Computed values

With PBEsol, we obtain for CdMg2ZnTe4 (space group Pmm2) a volume of 32.0 Å³ per atom.
With r2SCAN, we obtain for BaZnGa2Ge (space group I-4m2) a volume of 22.2 Å³ per atom.
Calculations on ordered Sc0.2In0.6Al0.2N (space group Imm2, #44) (+2% biaxial strain in the (001) plane) with r2SCAN+SOC yield a volume of 14.3 Å³ per atom.
With r2SCAN, we obtain for Zn2AlNSe2 (space group Cmc2_1, #36) a hole mass (harmonic mean over directions) of 0.471 m_e.
With PBEsol, we obtain for In2Ga5As5Sb2 (space group R3m, #160) (at 2 GPa) a volume of 25.1 Å³ per atom.
Calculations on Hf8In (space group I4/mmm, #139) (on the lattice of Ti8In) with PBEsol yield a density of states within about 0.2 eV of the Fermi level of 0.768 states/eV per atom.
With PET-OMat-S (machine-learned potential), we obtain for CaMgCo2Si2 (space group P-3m1) an elastic constant C44 of 46.73 GPa, a Poisson's ratio (Hill average) of 0.220, a longitudinal speed of sound in a polycrystal of 6.293 km/s, a transverse speed of sound in a polycrystal of 3.771 km/s and an elastic Debye temperature of 490.4 K.
With PET-OMat-S (machine-learned potential), we obtain for MgScAg2 (space group P4/mmm, #123) (on the lattice of MgYAg2) a shear modulus (Hill average) of 18.96 GPa, a Young's modulus (Hill average) of 49.52 GPa, an elastic constant C11 of 56.44 GPa, an elastic constant C12 of 30.35 GPa, an elastic constant C13 of 38.07 GPa and an elastic constant C33 of 59.87 GPa.
In the lab, MnGe (P213) shows an ordered moment of 1.83 μB (B20 cubic, for Mn, 10 K, neutron powder diffraction). With HSE06, we obtain for MnGe (space group P213) a density of states within about 0.2 eV of the Fermi level of 0.429 states/eV per atom, a spin polarisation near the Fermi level of -5.92 % and a largest spin moment on one atom of 3.128 μB.
With PBEsol, we obtain for PbHgS2 (space group P3m1) a formation energy of -0.32 eV per atom.
Calculations on Ni8AgAu3 (space group P-6m2, #187) with EAM (force field) yield a volume of 13.4 Å³ per atom.
With PBEsol, we obtain for CoIr (space group P3m1, #156) an orbital moment of the most magnetic element of 0.084 μB.